Task: estimate the WC result for KIF2 (space group P63/mmc) (remark: without LO-TO splitting).
Answer: highest phonon wavenumber at q = 0 (without LO–TO splitting) 471 cm⁻¹

Task: estimate the LC-ωPBE result for BaSrGe (space group F-43m).
Answer: volume 40 Å³ per atom

Q: What does r2SCAN give for SnGeSSe (space group R3m) (+4.5% biaxial strain in the (0001) plane)?
A: The strain along the (0001) plane normal is -6.729 %.

Task: estimate the HSE06 result for Ga7AlN4P4 (space group P3m1).
Answer: computed band-gap energy 0.0 eV

Task: estimate the HSE06 result for AlIn3N2PAs (space group P1) (-3% uniaxial strain along [001]).
Answer: computed band-gap energy 1.0 eV

Q: What does PBEsol give for Ta2WCu (space group Fm-3m)?
A: The volume is 16 Å³ per atom.

Task: estimate the r2SCAN result for HgIn4P4S (space group R3m).
Answer: frequency of the lowest Γ-point optical mode (negative values denote imaginary frequencies) 22.57 cm⁻¹

Q: What does PBEsol give for YIr2B2 (space group Fddd)?
A: The volume is 14 Å³ per atom.
As measured, YIr2B2 (Fddd) has a volume of 14.40 Å³/atom (diffraction).

Task: estimate the HISS result for CuAl (space group Pm-3m) (+0.8% biaxial strain in the (001) plane).
Answer: volume 13 Å³ per atom
Measurements on unstrained CuAl (C2/m) find a volume of 14.03 Å³/atom (diffraction).

Q: What does HSE06 give for AgCuPbSiTe4 (space group I-4)?
A: The formation energy is -0.2 eV atom⁻¹.

Task: estimate the LDA result for BiTeS (space group C2/m).
Answer: B0 39 GPa

Task: estimate the Stillinger-Weber (force field) result for Zn3SeTe2 (space group I-4m2).
Answer: volume 26 Å³ per atom